First-principles data

crystal, space group, theory, result, expt.
V4O5F7, P1, r2SCAN+U shifted to the HSE06 gap, n(589 nm) at 38° from c 1.91; n(589 nm) at 55° from c 2.17; index of refraction at 17° to the a-axis for a wavelength of 589 nm 2.23, -
Na2Fe(SO4)2·4H2O, P21/c, r2SCAN+U shifted to the HSE06 gap, index of refraction at 40° to the a-axis for a wavelength of 589 nm 1.55; n(589 nm) at 49° from c 1.56; index of refraction for b-polarized light (589 nm) 1.56, "refractive index 1.493 (at 589 nm, least principal value)"
C18H13Br2Cl, C2, r2SCAN+rVV10 shifted to the HSE06 gap, index of refraction at 17° to the a-axis for a wavelength of 589 nm 1.85; index of refraction for b-polarized light (589 nm) 1.97; n(589 nm) at 39° from c 1.99, -
BaCoO2Br, Cmcm, r2SCAN+U shifted to the HSE06 gap, refractive index at 589 nm for light polarized along a 1.95; index of refraction for b-polarized light (589 nm) 1.74; refractive index along the c axis at 589 nm 2.03, -
ordered SrTe0.5Se0.5, P4/mmm, r2SCAN+rVV10 shifted to the HSE06 gap, no(589 nm) 2.40; refractive index along the c axis at 589 nm 2.39, -
Dy2Zn(SO4)2(TeO3)2, P-1, r2SCAN shifted to the HSE06 gap, n(589 nm) at 30° from c 1.78; RI at 589 nm (vibration direction 53° from b) 1.85; index of refraction at 20° to the a-axis for a wavelength of 589 nm 1.87, -
BaU2O7, I4_1/amd, r2SCAN shifted to the HSE06 gap, no(589 nm) 2.18; refractive index along the c axis at 589 nm 1.90, -
SeF, P1, r2SCAN+rVV10 shifted to the HSE06 gap, "n(589 nm) at 19° from c 2.11; RI at 589 nm (vibration direction 27° from b) 2.24; n (λ = 589 nm, E nearly ⊥ bc) 2.88", -
Ca2PaS4, Pbam, r2SCAN shifted to the HSE06 gap, refractive index at 589 nm for light polarized along a 2.32; index of refraction for b-polarized light (589 nm) 2.37; refractive index along the c axis at 589 nm 2.35, -
NaAgCrCl6, C2, r2SCAN+U shifted to the HSE06 gap, n(589 nm) at 26° from c 1.91; index of refraction at 29° to the a-axis for a wavelength of 589 nm 2.35; index of refraction for b-polarized light (589 nm) 3.64, -
Rb2CeCoO4, I-4, r2SCAN+U shifted to the HSE06 gap, no(589 nm) 1.99; refractive index along the c axis at 589 nm 1.94, -
CuCoTeO6, Pc, r2SCAN+U shifted to the HSE06 gap, n(589 nm) at 47° from c 3.07; index of refraction for b-polarized light (589 nm) 3.12; index of refraction at 21° to the a-axis for a wavelength of 589 nm 3.14, -
Cu2MgV2O8, P21/c, r2SCAN shifted to the HSE06 gap, n(589 nm) at 14° from c 2.11; index of refraction for b-polarized light (589 nm) 2.16; index of refraction at 14° to the a-axis for a wavelength of 589 nm 2.19, -
Sr2Pa2O5Se2, I4/mmm, r2SCAN shifted to the HSE06 gap, no(589 nm) 2.14; refractive index along the c axis at 589 nm 2.34, -
AgTeBr, P2_1/m, r2SCAN+rVV10 shifted to the HSE06 gap, index of refraction at 31° to the a-axis for a wavelength of 589 nm 2.46; n(589 nm) at 21° from c 3.65; index of refraction for b-polarized light (589 nm) 4.09, -
β-CuI, P6_3mc, r2SCAN+rVV10 shifted to the HSE06 gap, no(589 nm) 2.40; refractive index along the c axis at 589 nm 2.43, "CuI (F-43m): refractive index 2.346 (at 589.3 nm); CuI (marshite, F-43m): refractive index 2.345 (at 589 nm)"
Ca3NiMnO6, R-3c, r2SCAN+U shifted to the HSE06 gap, no(589 nm) 2.11; refractive index along the c axis at 589 nm 2.20, -
C14H4Br10, P-1, r2SCAN+rVV10 shifted to the HSE06 gap, index of refraction at 20° to the a-axis for a wavelength of 589 nm 1.67; RI at 589 nm (vibration direction 38° from b) 2.14; n(589 nm) at 7° from c 2.21, -
YbCoGaO4, R3m, r2SCAN+U shifted to the HSE06 gap, no(589 nm) 1.96; refractive index along the c axis at 589 nm 2.00, -
MnTaVO6, P-31c, r2SCAN+U shifted to the HSE06 gap, no(589 nm) 3.61; refractive index along the c axis at 589 nm 3.50, -
Rb2K3CuAs2, P6_3/mmc, r2SCAN+rVV10 shifted to the HSE06 gap, no(589 nm) 2.69; refractive index along the c axis at 589 nm 4.00, -
YP5, P2_1/m, r2SCAN shifted to the HSE06 gap, refractive index along the c axis at 589 nm 3.46; index of refraction for b-polarized light (589 nm) 3.76; refractive index along a* (λ = 589 nm) 3.88, -
C15H16O2S2, P-1, r2SCAN+rVV10 shifted to the HSE06 gap, "n (λ = 589 nm, E nearly ⊥ bc) 1.63; RI at 589 nm (vibration direction 23° from b) 1.96; n(589 nm) at 40° from c 2.01", -
C6H6ClN3, P21/c, r2SCAN+rVV10 shifted to the HSE06 gap, index of refraction at 31° to the a-axis for a wavelength of 589 nm 1.56; index of refraction for b-polarized light (589 nm) 1.87; n(589 nm) at 25° from c 2.16, -
Sr5NbN5, Pbcm, r2SCAN shifted to the HSE06 gap, refractive index at 589 nm for light polarized along a 2.50; index of refraction for b-polarized light (589 nm) 2.57; refractive index along the c axis at 589 nm 2.52, -
TlLa2AgS4, Cmcm, r2SCAN+rVV10 shifted to the HSE06 gap, refractive index at 589 nm for light polarized along a 2.75; index of refraction for b-polarized light (589 nm) 2.70; refractive index along the c axis at 589 nm 2.70, -
Cs5SbO4F2, Amm2, r2SCAN+rVV10 shifted to the HSE06 gap, refractive index at 589 nm for light polarized along a 1.67; index of refraction for b-polarized light (589 nm) 1.67; refractive index along the c axis at 589 nm 1.66, -
C15H11NO2, P2_1, r2SCAN+rVV10 shifted to the HSE06 gap, refractive index at 589 nm normal to the ab plane 1.83; index of refraction for b-polarized light (589 nm) 1.90; refractive index at 589 nm for light polarized along a 1.99, -
Cs2KFe(CN)6, P21/c, r2SCAN shifted to the HSE06 gap, "n(589 nm) at 5° from c 1.59; index of refraction for b-polarized light (589 nm) 1.60; n (λ = 589 nm, E nearly ⊥ bc) 1.60", -
ScP5, P2_1/m, r2SCAN shifted to the HSE06 gap, refractive index along the c axis at 589 nm 3.94; index of refraction for b-polarized light (589 nm) 4.17; refractive index along a* (λ = 589 nm) 4.60, -
K2LiAsBr6, R-3, r2SCAN+rVV10 shifted to the HSE06 gap, no(589 nm) 2.24; refractive index along the c axis at 589 nm 2.25, -
C8H14CuN4O6, P2_1, r2SCAN+rVV10 shifted to the HSE06 gap, index of refraction at 45° to the a-axis for a wavelength of 589 nm 1.53; n(589 nm) at 37° from c 1.63; index of refraction for b-polarized light (589 nm) 1.74, -